Simulation summary

[r²SCAN] lead cadmium telluride PbCdTe2 (I4/mcm, no. 140): volume = 30.5 Å³/atom
[r²SCAN] Hf4PtCd intermetallic (C2/m, no. 12): volume = 20.3 Å³/atom
[MACE-MPA-0 (machine-learned potential)] SiGe (P63/mmc, no. 194): volume = 18.4 Å³/atom
[GFN1-xTB (tight binding)] tungsten disulfide (WS2) (P63/mmc, no. 194), +3% uniaxial deformation along [1-100]: volume = 17.4 Å³/atom; vs observed: unstrained WS2 (P63/mmc): volume 17.68 Å³/atom (diffraction)